Simulation summary

1. Au4Si (space group No. 121), -4.5% [110] uniaxial strain: SG4 (remark: doubtful) strain energy 7.110 meV/atom
2. Ta3W2Mo (space group No. 156): MS0 DOS near EF (about ±0.2 eV) 0.728 states/eV per atom
3. Mn3N (space group No. 182): DFT (r2SCAN) (remark: not the ground state) DOS near EF (about ±0.2 eV) 0.372 states/eV per atom, spin polarisation in the vicinity of the Fermi level 12.86 %, largest local magnetic moment (spin contribution) 2.992 μ_B
4. NbRuMo2 (space group P4/mmm): hybrid DFT (HSE06) average volume per atom 15.4 Å^3/atom
5. BaTeSe2 (space group No. 99), -2% isotropic strain within the (001) plane: DFT-PBEsol average volume per atom 29.4 Å^3/atom
6. ZnCd3C4N8 (space group No. 166): hybrid DFT (HSE06) (remark: doubtful: it includes the strain energy of another functional's geometry) excess enthalpy over a mechanical mixture of R-3m CdCN2 and R-3m ZnCN2 12.35 meV/atom
7. PdCd2Ga (space group No. 69), cell parameters taken from PdAu2Ga: DFT (LDA) computed energy gap 0.00 eV
8. orthorhombic RuB2: DFT (r2SCAN) cell length a 2.868 Å, cell parameter along the b axis 4.642 Å, lattice parameter c 4.039 Å, theoretical density 7.577 g/cm³, mean nearest-neighbour (NN) spacing 1.931 Å, smallest first-neighbour distance of boron 1.819 Å; vs experiment: a = 2.865 Å (neutron powder diffraction, on the paper's own axes), density = 7.567 g/cm³ (X-ray)
9. CoSnO2 (space group No. 194): DFT (r2SCAN) average volume per atom 12.2 Å^3/atom
10. Cd4Mg2Se3STe2 (space group No. 5): hybrid DFT (HSE06) theoretical density 4.782 g/cm³, mean nearest-neighbour (NN) spacing 2.621 Å, cell length a 6.207 Å, cell parameter along the b axis 18.43 Å, lattice parameter c 6.207 Å, angle between the a and c axes of the conventional cell 90.06 °
11. B1 AlN, -1.2% isotropic strain within the (001) plane: r2SCANh computed energy gap 6.24 eV; vs experiment: unstrained AlN (adamantine, P63mc): band gap = 6.2 eV (300 K)
12. MgScPtCu (space group No. 216): AM05 (remark: doubtful: it includes the strain energy of another functional's geometry) E_f -0.64 eV atom⁻¹